## VTaN(100) surface [#129], slab thickness = 4.6 Å
GGA-PBEsol results
mean distance to the nearest neighbour: 2.003 Å
distance between the film's outermost nuclei: 3.113 Å
shortest distance between two atoms: 1.917 Å

## WC-type NbN [#187], neutral N_i, biaxial ε_∥ = -0.5% on (0001), 36 atoms/cell
GGA-PBE results
largest shift of a host atom: 0.626 Å

## Ga2AsSb(010) surface [#26], slab thickness = 21.9 Å
GGA-PBE results
surface energy: 0.4 J/m2

## PtNi2 [P-3m1], Ag substituting for Ni, under -3% of biaxial strain in the (0001) plane ({111} on the underlying cubic axes), 12.5% Ag
LDA results
density of states within about 0.4 eV of the Fermi level: 1.360 states/eV per atom
spin polarisation near the Fermi level: -54.71 %
net spin moment of the cell: 5.231 μB
largest spin moment on one atom: 0.703 μB

## SnSi3(11-20) surface [#160], H-terminated 4.1 Å slab
LDA results
electron affinity: 3.3 eV

## VHfSe4 [#10], free-standing 2D crystal, 2 layers thick
PBE+D3(BJ) results
mean distance to the nearest neighbour: 2.550 Å
height between the outermost atoms: 9.229 Å
mean spacing of the layers: 5.982 Å

## graphite (C) [P63/mmc], sheet, 1 layer
rVV10 results
work function: 4.3 eV
experiment: C (graphene monolayer, P63/mmc): work function = 4.4 eV (monolayer, UPS)

## NbTaSi2C4 [#156], B_Si (site 1 of 2), substitution level 1/8
GGA-PBEsol results
density of states within about 0.4 eV of the Fermi level: 0.344 states/eV per atom